Simulation summary

Measurements on GeSe2 (amorphous) find an optical gap of 2.25 eV. HLE17 predicts that GeSe2 (I-42d, No. 122) has a calculated largest gap near EF of 2.035 eV and a calculated energy of the lowest unoccupied state relative to the highest occupied state of 2.035 eV. HSE06 hybrid DFT gives a neutral B interstitial defect in CuPdSn4 (Fmmm, No. 69) (supercell size: 24 atoms) an electronic density of states near the Fermi level (within about 0.4 eV) of 0.342 states/eV per atom. DFT (PBEsol) gives a Bi-for-S substitution (site 3 of 4) in NbRbS3 (Cm, No. 8) (1/18 substitution) a lattice parameter a of 9.673 angstrom, a lattice constant b of 14.00 angstrom, a c-axis lattice parameter of 6.090 angstrom and a change in cell volume per atom of -1.163 %. TM gives a P-for-N substitution (site 4 of 4) in AlGa3In2N6 (R3, No. 146) (1/12 substitution) a calculated largest gap near EF of 1.016 eV and a calculated energy of the lowest unoccupied state relative to the highest occupied state of 1.016 eV. DFT-LDA gives the (010) surface of MgZn2Te3 (Cc) (19.8 Å film) an ionization potential (IP) of 5.4 eV. DFT (PBEsol) gives As3Co3NiS5 (R3, No. 146) an electronic density of states near the Fermi level (within about 0.4 eV) of 0.541 states/eV per atom. Measurements on S2Zr (P-3m1) find an ionisation energy of 6.9 eV (single crystal, (001) face, photoemission threshold). MS-B86bl predicts that a (001)-oriented surface of S2Zr (Fd-3m, No. 227) (10.3-Å-thick slab) has an ionization potential (IP) of 5.9 eV. HSE06 hybrid DFT gives neutral Ta on the Zr site in N4TaZr4 (I4/m, No. 87) (36-atom supercell, referenced to the pure elements) (remark: doubtful: it includes the strain energy of another functional's geometry) a defect formation energy of 1.5 eV.